Simulation summary

Compound, Space group, Case, Functional, Result, expt.
orthorhombic tridymite (SiO₂), #20, -2.4% uniaxial deformation along [100], HSE06@PBE, "theoretical direct gap E_g,dir 7.402 eV", "unstrained SiO2 (P42/mnm): optical gap 8.75 eV (single crystal, 290 K, optical absorption threshold)"
tetragonal Ti₂CN, #123, -, DFT (PBE), volumetric mass density 5.125 g/cm^3; mean nearest-neighbour distance 2.144 Å; unit-cell edge length a 3.032 Å; c-axis lattice parameter 4.290 Å; mean distance d_avg of the 6 nearest atoms from the Ti site 2.144 Å, -